With r²SCAN, we obtain for a (10-14)-oriented surface of rhombohedral silver chromium disulfide (R3m, no. 160) (remark: may be polar) a γ_surf of 0.59 J m⁻².
With r²SCAN, we obtain for rhombohedral Ba3Lu4O9 (R32, no. 155) a ρ_calc of 8.06 g/cm^3, an E_compound − E_competing phases of 8 meV atom⁻¹ and a cohesion energy of 6.54 eV per atom.
With GGA-PBEsol, we obtain for cubic Sc3O4 (Pm-3m, no. 221) a magnetic moment of 0.00 μB per atom.
With Boltzmann equation in PET-MAD, on a structure that the potential relaxed and DFT didn't, we obtain for YBiSb2O8 (P2/c) (temperature: 300) a direction-averaged lattice thermal conductivity at 300 K from the phonon BTE with a machine-learning interatomic potential of 4.75 W/m-K, a lattice thermal conductivity along the most conductive direction at 300 K from the Boltzmann transport equation with a machine-learned potential of 6.50 W/m-K, a smallest principal value of the MLIP-based BTE lattice thermal conductivity tensor at 300 K of 3.37 W/m-K, a lattice thermal conductivity anisotropy ratio κ_max/κ_min at 300 K (BTE, machine-learned potential) of 1.93, an isotopically pure mean κL at 300 K (MLIP, BTE) of 4.76 W/m-K and a mean ratio of phonon linewidth to phonon frequency at 300 K from the Boltzmann equation with MLIP force constants of 1.78 %.
Measurements on KHgCl3 (phase not stated) find a formation enthalpy of -671.1 kJ/mol. With r²SCAN+rVV10, we obtain for KHgCl3 (Pnma) a ΔHf of -1.46 eV per atom.
Calculations on tetragonal ordered In0.5Ga0.5Te (I4/mcm, no. 140) with HSE06+D3 yield a ρ_calc of 6.57 g/cm^3 and an E_compound − E_competing phases of 37 meV atom⁻¹.
With r²SCAN, we obtain for orthorhombic Ca2Al3 (Fdd2, no. 43) a magnetic moment of 0.00 μB per atom.
Calculations on the (30-31) surface of CaPd5 (P6/mmm) with r²SCAN yield an electron work function of 4.29 eV.
With r²SCAN, we obtain for orthorhombic Cs2AgNbTe4 (Fddd, no. 70) a modulus of rigidity of 6 GPa and a Young modulus of 15 GPa.
Calculations on rhombohedral Sc4Mg9N3 (R-3m, no. 166) with r²SCAN yield a bulk elastic modulus of 63 GPa.
In the lab, Ag6SiO4(SO4) (I41/amd) shows a volume of 13.75 Å³/atom (diffraction). Calculations on tetragonal Ag6SiO4(SO4) (I41/amd, no. 141) with r²SCAN+rVV10 yield a volume per atom of 13.3 Å^3/atom.
With GGA-PBEsol, we obtain for tetragonal Cu5CdSn2Te4Se4 (P-42m, no. 111) a bulk elastic modulus of 60 GPa.